crystal	symmetry	experimental value	theory	result
HfGeO₄	No. 113	HfGeO4 (I41/a): volume = 10.34 Å³/atom (diffraction)	AM05	atomic volume 11.1 Å³/atom
Mn3PF12	Im-3m	-	PBE+U	unit-cell edge length a 7.946 Å